First-principles data

In2GaAlO6 (P-6m2) was studied in optB88-vdW (remark: doubtful: it includes the strain energy of another functional's geometry), where its formation energy per atom equals -2.20 eV/atom. Within PBEsol, Fe1 Pd1 (P6̄m2, no. 187) (remark: doubtful) is found to have a formation energy per atom of 0.03 eV/atom. Ag2 As1 K1 O4 (I4̄2m, no. 121) was studied in r2SCAN, where its formation energy per atom equals -1.17 eV/atom. Ag1 Cu2 Sn2 (P3m1, no. 156) was studied in PBEsol, where its formation energy per atom equals 0.03 eV/atom. Ag1 Cu1 La2 Sb4 (P4̄m2, no. 115) was studied in MACE-MPA-0 (machine-learned potential), where its formation energy per atom equals -0.73 eV/atom. Within PBE, Co6 Er1 Ge2 Sn4 (P6/mmm, no. 191) is found to have a formation energy per atom of -0.24 eV/atom. Within rVV10, C3 Ge1 Sn4 (P3m1, no. 156) is found to have a formation energy per atom of 0.75 eV/atom. Within LDA, Sn2Pb2Se3Te (P4/mmm) is found to have a formation energy per atom of -0.38 eV/atom. Within PBE, Ag1 Cu1 I2 (R3̄m, no. 166) (remark: doubtful: it includes the strain energy of another functional's geometry) is found to have a formation energy per atom of -0.11 eV/atom. Within LDA, chalcopyrite MgSiN₂ (I4̄2d, no. 122) is found to have a formation energy per atom of -1.50 eV/atom. ordered Hf₀.₅Zr₀.₅N (Fdd2, no. 43) was studied in PBE (remark: doubtful: it includes the strain energy of another functional's geometry), where its formation energy per atom equals -1.83 eV/atom. Bi2 Ca4 N1 P1 (Amm2, no. 38) was studied in PET-MAD-S 1.6 (machine-learned potential), where its formation energy per atom equals -0.90 eV/atom. MnCo3 (Pm-3m) was studied in LDA (remark: not the ground state; doubtful: it includes the strain energy of another functional's geometry), where its formation energy per atom equals 0.03 eV/atom. Al1 As2 B1 (Pmma, no. 51) was studied in rev-vdW-DF2, where its formation energy per atom equals 0.38 eV/atom. Within r2SCAN, Nb1 Si8 Ti2 V1 (C222, no. 21) is found to have a formation energy per atom of -0.50 eV/atom. Ge1 O6 Si1 Zr1 (P2, no. 3) was studied in r2SCAN, where its formation energy per atom equals -2.73 eV/atom. Within WC, Ag2 Nb1 O6 V1 (Fm3̄m, no. 225) (remark: doubtful: it includes the strain energy of another functional's geometry) is found to have a formation energy per atom of -1.65 eV/atom. TiTaNbN3 (C2/m) was studied in PBE, where its formation energy per atom equals -1.21 eV/atom. anatase-type SnO₂ was studied in LDA, where its formation energy per atom equals -1.81 eV/atom. When SnO2 (rutile, P42/mnm) is measured, the formation enthalpy is -138.8 kcal/mol. Within LDA, stannite Cu₂FeSnS₄ is found to have a formation energy per atom of -0.46 eV/atom. Experiment gives Cu2FeSnS4 (I-42m) a formation enthalpy of -417.3 kJ/mol (298.15 K, calorimetry of reaction from binary sulfides). SrZn5 (P6/mmm) was studied in MACE-MPA-0 (machine-learned potential), where its formation energy per atom equals -0.21 eV/atom. Ag3 Au3 Sn2 (P6̄m2, no. 187) was studied in MACE-MPA-0 (machine-learned potential), where its formation energy per atom equals -0.06 eV/atom. Within PBEsol, O4 Ta1 Y1 (P4̄m2, no. 115) is found to have a formation energy per atom of -3.14 eV/atom. In experiments on O4 Ta1 Y1 (M' monoclinic, P2/c), the formation enthalpy is -2067 kJ/mol (powder, 298 K, oxide melt solution calorimetry with literature oxide enthalpies). Cs1 Cu3 S2 (P3̄m1, no. 164) was studied in WC (remark: doubtful: it includes the strain energy of another functional's geometry), where its formation energy per atom equals -0.50 eV/atom. Within SevenNet-0 (machine-learned potential), cubic CdF₂ is found to have a formation energy per atom of -2.16 eV/atom. Measurements on CdF2 (Fm-3m) find a formation enthalpy of -164.9 kcal/mol, or -2.384 eV/atom (298 K). Cu2NiAg (R3m) was studied in r2SCAN (remark: doubtful: it includes the strain energy of another functional's geometry), where its formation energy per atom equals 0.17 eV/atom. Within LDA, ordered WS₀.₅Se₁.₅ (P3m1, no. 156) is found to have a formation energy per atom of -0.67 eV/atom. ordered GeS₀.₅Se₀.₅ (P1, no. 1) was studied in PBEsol (remark: doubtful: it includes the strain energy of another functional's geometry), where its formation energy per atom equals -0.26 eV/atom. Within r2SCAN, Al3 In2 N8 Y3 (Cm, no. 8) (remark: doubtful: it includes the strain energy of another functional's geometry) is found to have a formation energy per atom of -1.08 eV/atom. Within MACE-MPA-0 (machine-learned potential), TaVCN (R3m) is found to have a formation energy per atom of -0.79 eV/atom. Within PBEsol, Bi1 O3 Ru1 (R3m, no. 160) (remark: doubtful: it includes the strain energy of another functional's geometry) is found to have a formation energy per atom of -0.91 eV/atom. Al1 B3 P4 (Amm2, no. 38) was studied in r2SCAN (remark: doubtful: it includes the strain energy of another functional's geometry), where its formation energy per atom equals 0.12 eV/atom.